Simulation summary

formula, space group, case, theory, volume [Å³/atom], experimental value
HfIn4Sc3, I4/mmm, -, HSE06 hybrid DFT, 22.1, -
Ni2Cu2Al, I4/mmm, +1% biaxial strain in the (001) plane, PET-OMat-S (machine-learned potential), 11.7, -
wolframite indium tantalate, P2/c, under biaxial strain of -0.5% in the (001) plane, vdW-DF3-opt1, 12.0, unstrained InTaO4 (P2/c): volume = 11.98 Å³/atom (diffraction)
AsGaSe3Te, P1, -, r2SCAN meta-GGA, 33.3, -
KAuC2, P42/mmc, -, HSE06 hybrid DFT, 26.1, -
AlHfTaO6, P42nm, -, DFT (PBEsol), 11.0, -
Al2TaC3, P-3m1, +2% biaxial strain in the (10-10) plane, r2SCAN meta-GGA, 10.6, -
Cu3PtNi2, P3m1, -, r2SCAN meta-GGA, 12.1, -
Hf2MgNSc, P4/mmm, -, MS-PBEl, 17.9, -
ordered Si0.25Ge0.75, R3m, -, GFN1-xTB (tight binding), 23.7, -
Bi2O6Sr, P-31m, -, r2SCAN meta-GGA, 16.0, volume = 15.77 Å³/atom (diffraction)
Li2O (lithia), P42/mnm, "ε_[100] = -0.75%, uniaxial", DFT (PBEsol), 9.4, unstrained Li2O (Fm-3m): volume = 8.26 Å³/atom (diffraction)
BBr2KMgO3Zn, R3, -, PBE0, 23.1, -
MoN2 (molybdenum dinitride), P-6m2, -, DFT (PBEsol), 9.3, -
CdF6MgRb2, Fm-3m, -, SevenNet-l3i5 (machine-learned potential), 15.9, -
Hf2N4TaZr, Pmm2, -, PET-MAD-S 1.6 (machine-learned potential), 11.4, -